When Ti<sub>2</sub>NbMoN<sub>4</sub> (titanium niobium molybdenum nitride) (P3m1) (under uniaxial strain of +1% in the [1-100] direction) is calculated with TPSS, the mean density of states in a window of roughly ±0.2 eV centred on E<sub>F</sub> is 0.646 states/eV per atom.
When willemite-II Si3N4 (I-43d) (+1.5% uniaxial strain along [111]) is calculated with PW91, the theoretical direct gap E<sub>g</sub>,dir is 4.171 eV. As measured, unstrained Si3N4 (c (cubic), Fd-3m) has a band gap of 4.8 eV.
When Ni4SiGe3 (Pmn21) (+3% uniaxial strain along [001], other dimensions held) is calculated with LDA, the mean density of states in a window of roughly ±0.4 eV centred on E<sub>F</sub> is 0.318 states/eV per atom, the elastic strain energy is 7.343 meV/atom and the stress along the uniaxial loading direction (positive for tension) is 6.330 GPa.
We ran GW (G0W0@PBE) on AlNbO4 (P-4m2) and found that its theoretical direct gap E<sub>g</sub>,dir is 3.451 eV.
We ran PET-OMat-S (machine-learned potential) on FeB-type titanium monosilicide (Pnma) (under uniaxial strain of +1% in the [010] direction) and found that its elastic strain energy is 0.865 meV/atom and its stress along the uniaxial loading direction (positive for tension) is 1.933 GPa.
When a two-dimensional structure of MnCdCl<sub>4</sub> (manganese cadmium chloride) is calculated with HSE06, the net magnetization is 0.83 Bohr magnetons per atom.
We ran GGA-PBE on ordered In<sub>0.75</sub>Ga<sub>0.25</sub>P (Cm) (under biaxial strain of +1.5% in the (001) plane) and found that its theoretical direct gap E<sub>g</sub>,dir is 0.364 eV. As measured, In0.75Ga0.25P (P63mc) has a band gap of 1.6 eV (nanostructure, 10 K, photoluminescence assigned to band-to-band emission).
When CdGeNP (P3m1) is calculated with PET-MAD-S 1.6 (machine-learned potential), the mean atomic volume is 18.2 A^3/atom.
When LuEu2Ge3 (Fddd) is calculated with PBE+U, the mean atomic volume is 26.1 A^3/atom.
When In<sub>2</sub>GaAlSb<sub>4</sub> (indium gallium aluminum antimonide) (P3m1) (under biaxial strain of +2.4% in the (0001) plane) is calculated with GGA-PBEsol, the mean atomic volume is 32.8 A^3/atom.
We ran LDA on Ge<sub>4</sub>SSe<sub>2</sub>Te (Pm) (under uniaxial strain of -2.25% in the [010] direction) and found that its m<sub>h</sub>* (harmonic average over directions) is 0.319 mₑ.
When KAlTe<sub>2</sub> (potassium aluminum telluride) (I4/mcm) (under biaxial strain of +1% in the (001) plane) is calculated with BLYP+D3, the elastic strain energy is 1.031 meV/atom and the mean in-plane normal stress in the tension-positive convention is 0.452 GPa.